Calculated properties

Task: estimate the r2SCAN meta-GGA result for beta-molybdenum digermanide.
Answer: mean atomic volume 15 Å³ per atom
Experimentally, MoGe2 (Pnma) has a volume of 15.65 Å³/atom (diffraction).

Q: What does DFT (PBEsol) give for La<sub>2</sub>Rh<sub>3</sub>Ge (R-3m, rhombohedral) (-1.5% biaxial strain parallel to (0001))?
A: The DOS near E<sub>F</sub> (about ±0.2 eV) is 0.541 states/eV per atom, the elastic strain energy is 5.822 meV/atom and the avg. in-plane stress (+ = tension) is -3.378 GPa.

Q: What does DFT (PBEsol) give for Mo<sub>6</sub>B<sub>2</sub>Ge (P312, trigonal)?
A: The compression modulus is 179 GPa.

Q: What does PBEsol+DMFT give for Ni<sub>2</sub>SnSb (P-6m2, hexagonal) (+1.2% biaxial strain parallel to (0001))?
A: The maximum PM-phase persistent d-shell moment is 0.062 Bohr magnetons, the highest instantaneous on-site magnetic moment of the d electrons is 0.968 Bohr magnetons and the quasiparticle mass enhancement 1/Z is 1.246.

Task: estimate the PET-OMAD-S (machine-learned potential) result for Bi<sub>2</sub>S<sub>3</sub> (bismuth trisulfide) (R-3c, rhombohedral).
Answer: mean atomic volume 27 Å³ per atom
When Bi2S3 (Pnma) is measured, the volume is 25.11 Å³/atom (diffraction).

Q: What does PET-MAD-S 1.6 (machine-learned potential) give for HgGaAsS (R3m, rhombohedral)?
A: The ΔE<sub>f</sub> is -0.4 eV atom⁻¹.

Task: estimate the DFT-LDA result for CaMg<sub>2</sub>P<sub>2</sub> (P-3m1, trigonal).
Answer: elastic Debye temperature θ<sub>D</sub> 523.5 K

Q: What does PET-MAD-S 1.6 (machine-learned potential) give for ScNb2Si2 (P4/mbm)?
A: The lowest optical phonon frequency at Γ (imaginary shown as negative) is 164.9 cm-1.

Q: What does DFT (PBEsol) give for BeMn3Se4 (Cm)?
A: The average of the 4 shortest interatomic distances from the Se site is 2.407 Å.

Task: estimate the PET-OMAD-S (machine-learned potential) result for CdHgO<sub>2</sub> (P4/mmm, tetragonal).
Answer: mean atomic volume 14 Å³ per atom
In experiments on CdHgO2 (C2/m), the volume is 15.04 Å³/atom (diffraction).

Q: What does DD-r2SCANH give for beta-vanadia (P2<sub>1</sub>/m, monoclinic) (+2.4% biaxial strain parallel to (001))?
A: The theoretical band gap E<sub>g</sub> is 3.1 eV.
In experiments on unstrained V2O5 (orthorhombic, Pmmn), the optical gap is 2.2 eV (single crystal, optical absorption edge).

Q: What does PET-OMat-S (machine-learned potential) give for Y<sub>2</sub>CrN<sub>3</sub> (C2/m, monoclinic)?
A: The highest zone-center phonon frequency of the computed cell is 677.4 cm-1.

Q: What does MS-PBEl give for In<sub>3</sub>AlAs<sub>4</sub> (R3m, rhombohedral)?
A: The theoretical band gap E<sub>g</sub> is 0.2 eV.

Task: estimate the PET-MAD-S 1.6 (machine-learned potential) result for YAgTe2 (P-3m1).
Answer: ΔE<sub>f</sub> -1.1 eV atom⁻¹

Q: What does PET-OMat-S (machine-learned potential) give for La<sub>3</sub>Bi<sub>6</sub>SbAs<sub>2</sub> (C2/m, monoclinic) (-1% biaxial strain parallel to (010)) (remark: doubtful: it relaxed to a cell whose proportions differ from the given one's by over 8%; without LO-TO splitting)?
A: The highest phonon wavenumber at q = 0 (without LO–TO splitting) is 136 cm-1.

Task: estimate the LAK result for 3R-niobium(IV) selenide (R3m, rhombohedral) (-0.5% biaxial strain parallel to (0001)).
Answer: theoretical band gap E<sub>g</sub> 0.0 eV
In experiments on unstrained NbSe2 (P63/mmc), the band gap is 0 eV (a metal, no gap).

Task: estimate the r2SCAN0 result for LiClF<sub>2</sub> (C2/m, monoclinic).
Answer: theoretical band gap E<sub>g</sub> 4.7 eV

Q: What does PET-MAD-S 1.6 (machine-learned potential) give for NaCd2InSeS3 (Cm)?
A: The ΔE<sub>f</sub> is -0.9 eV atom⁻¹.

Q: What does PET-OMAD-S (machine-learned potential) give for LaYGaZn (F-43m, cubic)?
A: The G<sub>Hill</sub> is 25.53 GPa, the polycrystalline Young's modulus (Hill) is 67.04 GPa, the elastic constant C<sub>11</sub> is 76.68 GPa, the elastic constant C<sub>12</sub> is 51.39 GPa, the elastic constant C<sub>44</sub> is 40.71 GPa and the ν<sub>VRH</sub> is 0.313.

Task: estimate the HSE06 hybrid DFT result for BeAu<sub>2</sub>SnS<sub>4</sub> (I-4, tetragonal).
Answer: theoretical band gap E<sub>g</sub> 0.9 eV

Task: estimate the PBEsol+SOC result for Fe<sub>7</sub>Ga (Fm-3m, cubic).
Answer: DOS near E<sub>F</sub> (about ±0.2 eV) 0.961 states/eV per atom, largest local spin magnetic moment μ<sub>spin</sub> 2.440 Bohr magnetons and highest atom-resolved orbital moment m<sub>L</sub> in absolute value 0.082 Bohr magnetons

Q: What does DFT (PBEsol) give for Ge<sub>3</sub>Si (P-4m2, tetragonal)?
A: The mean atomic volume is 22 Å³ per atom.

Task: estimate the r2SCAN+rVV10 result for Sr<sub>2</sub>FeO<sub>2</sub>F<sub>2</sub> (I4/mmm, tetragonal).
Answer: magnetization M 0.5 μB/atom

Q: What does DD-RSH-CAM give for hexagonal triberyllium dinitride?
A: The theoretical band gap E<sub>g</sub> is 5.4 eV.
Experiment gives Be3N2 (Ia-3) a band gap of 3.8 eV (film, ellipsometry).

Task: estimate the M06-SX result for Cs2SrCaI2Br4 (I4/mmm).
Answer: mean atomic volume 43 Å³ per atom

Q: What does DFT (PBEsol) give for PtAu<sub>2</sub>In (P4/mmm, tetragonal)?
A: The DOS near E<sub>F</sub> (about ±0.2 eV) is 0.483 states/eV per atom, the mean Fermi velocity ⟨v<sub>F</sub>⟩ is 6.378 10⁵ m/s, the Drude ħω_p (rms average over x, y and z) is 6.363 eV, the ħω_p,ab is 6.845 eV, the unscreened plasma frequency along c is 5.267 eV and the ρ<sub>0λ</sub> averaged over transport directions is 9.777 10⁻¹⁶ Ω m².

Q: What does HSE06 hybrid DFT give for YLu<sub>3</sub>Zr<sub>2</sub>P<sub>6</sub> (Amm2, orthorhombic) (+1.5% biaxial strain parallel to (010))?
A: The theoretical band gap E<sub>g</sub> is 0.0 eV.

Task: estimate the r2SCAN-L result for AgAu (P4/nmm) (remark: doubtful).
Answer: mean Fermi velocity ⟨v<sub>F</sub>⟩ 11.74 10⁵ m/s

Task: estimate the DFT-LDA result for TiRuIrIn (F-43m).
Answer: mean atomic volume 15 Å³ per atom

Q: What does DFT (PBEsol) give for Cd4HgZnS6 (P3m1)?
A: The theoretical minimum direct band gap is 0.626 eV.

Task: estimate the rSCAN result for MoAgPt (I4mm, tetragonal) (using the MoRhPt cell parameters).
Answer: DOS near E<sub>F</sub> (about ±0.2 eV) 0.504 states/eV per atom and mean Fermi velocity ⟨v<sub>F</sub>⟩ 5.728 10⁵ m/s

Task: estimate the DFT-LDA result for Zn3Cd2S2Te3 (Cm) (remark: doubtful: it includes the strain energy of another functional's geometry).
Answer: energy relative to the composition-weighted average of Cd<sub>5</sub>S<sub>2</sub>Te<sub>3</sub> and Zn<sub>5</sub>S<sub>2</sub>Te<sub>3</sub> in their Imm2 forms 4.235 meV/atom